DFT results

| compound | symmetry | functional | remark | ΔEf [eV per atom] | measured |
|---|---|---|---|---|---|
| Li₈SnGeO₈ | Amm2 | DFT-LDA | doubtful: it includes the strain energy of another functional's geometry | -2.2 | - |
| Y2ScRh3 | P4/mmm | r²SCAN | - | -0.9 | - |
| BaSnCuSe₃ | P2₁/m | r²SCAN | - | -1.0 | - |
| Ta₂WSn | Ama2 | r²SCAN | - | 0.0 | - |
| TiAg2 | P6/mmm | GGA-PBEsol | - | 0.0 | - |
| corundum-type In₂O₃ | - | r2SCAN+rVV10 | - | -1.9 | formation enthalpy = -925.92 kJ/mol (α, 298 K) |
| Nb₂W₃Si₃C₈ | P3m1 | r²SCAN | - | 0.2 | - |
| Ag2Sn3Se8 | C2/m | r²SCAN | - | -0.2 | - |
| Y₃AsS₂ | P3̄m1 | vdW-DF2 | doubtful: it includes the strain energy of another functional's geometry | -2.0 | - |
| Mg₂Y | I4₁/amd | HSE | doubtful: it includes the strain energy of another functional's geometry | -0.1 | Mg2Y (P63/mmc): formation enthalpy = -36.01 kJ/mol (calorimetry) |
| ZnHg2Te3 | Cmc21 | MACE-MPA-0+D3(BJ) (machine-learned potential) | - | -0.2 | - |
| LaNiCuGa | R3m | MS-B86bl | doubtful: it includes the strain energy of another functional's geometry | -0.4 | - |